HSEsol run on InGa₃P₂Sb₂ (Pm, #6), -4.5% [100] uniaxial strain finished: computed Eg = 0.00 eV
r2SCAN0 run on Sn₄HfS₄Se₆ (P3m1, #156), using the Sn₄GeS₄Se₆ cell parameters finished: computed Eg = 2.24 eV
GW (G₀W₀@r2SCAN) run on InPS4 (I222) finished: computed Eg = 3.77 eV [experimental value: InPS4 (I-4): band gap = 3.44 eV]
HLE16 run on In5AlP5As (P3m1) finished: computed Eg = 1.00 eV